Task: estimate the r2SCAN shifted to the HSE06 gap with spin–orbit coupling result for triclinic At₃H₂K₃ (P1̄).
Answer: index of refraction at 589 nm for light polarized 17° from the c-axis 1.84, n(589 nm) at 43° from the b axis 1.85 and principal refractive index at 589 nm (50° from a) 1.88

Task: estimate the r2SCAN shifted to the HSE06 gap with spin–orbit coupling result for rhombohedral AsI₆Li₂Na (R3).
Answer: refractive index at 589 nm (E ⊥ c) 2.72 and nc(589 nm) 2.71

Q: What does r2SCAN shifted to the HSE06 gap give for monoclinic Mg₂O₇Te₂ (Cm)?
A: The refractive index at 589 nm approximately along c* is 1.84, the refractive index nb at 589 nm is 1.90 and the principal refractive index at 589 nm (4° from a) is 1.98.

Task: estimate the r2SCAN shifted to the HSE06 gap result for triclinic B₂BaMg₂O₆ (P1̄).
Answer: index of refraction at 589 nm for light polarized 43° from the c-axis 1.58, principal refractive index at 589 nm (34° from a) 1.63 and n(589 nm) at 12° from the b axis 1.63

Task: estimate the r2SCAN shifted to the HSE06 gap result for monoclinic C₄CoKO₄ (C2/c).
Answer: index of refraction at 589 nm for light polarized 12° from the c-axis 1.79, principal refractive index at 589 nm (48° from a) 1.80 and refractive index nb at 589 nm 1.89

Task: estimate the r2SCAN+rVV10 shifted to the HSE06 gap result for rhombohedral CuLaSTe (R3̄m).
Answer: refractive index at 589 nm (E ⊥ c) 3.35 and nc(589 nm) 3.16

Task: estimate the r2SCAN shifted to the HSE06 gap result for monoclinic CrNa₃Pu₂Se₆ (C2/m).
Answer: refractive index nb at 589 nm 2.17, refractive index at 589 nm approximately along c* 2.46 and principal refractive index at 589 nm (9° from a) 3.18

Task: estimate the r2SCAN shifted to the HSE06 gap result for monoclinic LaS₃Tm (P2₁/m).
Answer: refractive index at 589 nm approximately along c* 2.74, refractive index nb at 589 nm 2.75 and principal refractive index at 589 nm (8° from a) 2.77

Task: estimate the r2SCAN+rVV10 shifted to the HSE06 gap result for monoclinic SiC₂N₆H₁₂F₆ (C2/m).
Answer: RI (λ = 589 nm, ⊥ ab plane) 1.39, index of refraction along a at a wavelength of 589 nm 1.54 and refractive index nb at 589 nm 1.55

Task: estimate the r2SCAN shifted to the HSE06 gap with spin–orbit coupling result for orthorhombic AgCsH₂I₄ (I222).
Answer: index of refraction along a at a wavelength of 589 nm 2.23, refractive index nb at 589 nm 2.10 and nc(589 nm) 1.88

Task: estimate the r2SCAN+U shifted to the HSE06 gap result for tetragonal AcFe₂O₈Pa (I4̄m2).
Answer: refractive index at 589 nm (E ⊥ c) 2.47 and nc(589 nm) 2.72

Q: What does r2SCAN shifted to the HSE06 gap give for tetragonal N₂SrZr (I4̄2d)?
A: The refractive index at 589 nm (E ⊥ c) is 2.53 and the nc(589 nm) is 2.45.

Q: What does r2SCAN shifted to the HSE06 gap give for monoclinic LiNpO₅Pb (C2/c)?
A: The principal refractive index at 589 nm (52° from a) is 2.13, the refractive index nb at 589 nm is 2.25 and the index of refraction at 589 nm for light polarized 26° from the c-axis is 2.29.

Q: What does r2SCAN+U+rVV10 shifted to the HSE06 gap give for monoclinic BiBr₅Mn (C2/c)?
A: The refractive index nb at 589 nm is 2.24, the principal refractive index at 589 nm (26° from a) is 2.26 and the index of refraction at 589 nm for light polarized 54° from the c-axis is 2.55.

Task: estimate the r2SCAN+U+rVV10 shifted to the HSE06 gap result for monoclinic Al₃Cl₁₂NaNi (P2₁/c).
Answer: index of refraction at 589 nm for light polarized 13° from the c-axis 1.64, refractive index nb at 589 nm 1.66 and principal refractive index at 589 nm (28° from a) 1.67

Task: estimate the r2SCAN shifted to the HSE06 gap result for CuGa3As2Se2 (P-4m2).
Answer: refractive index at 589 nm (E ⊥ c) 3.31 and nc(589 nm) 3.55

Q: What does r2SCAN shifted to the HSE06 gap give for rhombohedral Cu₃LuS₃ (R3̄)?
A: The refractive index at 589 nm (E ⊥ c) is 3.01 and the nc(589 nm) is 3.18.

Task: estimate the r2SCAN shifted to the HSE06 gap result for α-Zn3P2 (P42/nmc).
Answer: refractive index at 589 nm (E ⊥ c) 3.83 and nc(589 nm) 3.85
When Zn3P2 (P42/nmc) is measured, the refractive index is 3.3 (near-infrared optical measurement).

Task: estimate the r2SCAN+rVV10 shifted to the HSE06 gap result for trigonal BrCs₃H₂ (P3̄m1).
Answer: refractive index at 589 nm (E ⊥ c) 1.71 and nc(589 nm) 1.72

Task: estimate the r2SCAN shifted to the HSE06 gap result for triclinic Cu₂O₈Pt₃ (P1̄).
Answer: index of refraction at 589 nm for light polarized 19° from the c-axis 2.90, principal refractive index at 589 nm (25° from a) 3.02 and n(589 nm) at 36° from the b axis 3.29

Task: estimate the r2SCAN+U+rVV10 shifted to the HSE06 gap result for SrIn2TiF8 (P2/m).
Answer: index of refraction at 589 nm for light polarized 34° from the c-axis 1.89, refractive index nb at 589 nm 2.17 and principal refractive index at 589 nm (38° from a) 2.20

Q: What does r2SCAN+rVV10 shifted to the HSE06 gap give for monoclinic BrO₂Rb₂ (C2/m)?
A: The index of refraction at 589 nm for light polarized 36° from the c-axis is 1.51, the principal refractive index at 589 nm (43° from a) is 1.53 and the refractive index nb at 589 nm is 1.60.

Q: What does r2SCAN+rVV10 shifted to the HSE06 gap give for rhombohedral BiCaLaTe (R3m)?
A: The refractive index at 589 nm (E ⊥ c) is 3.91 and the nc(589 nm) is 3.76.

Task: estimate the r2SCAN+rVV10 shifted to the HSE06 gap result for triclinic ClRe₃Se₄ (P1̄).
Answer: index of refraction at 589 nm for light polarized 40° from the c-axis 3.87, n(589 nm) at 41° from the b axis 4.26 and principal refractive index at 589 nm (40° from a) 4.56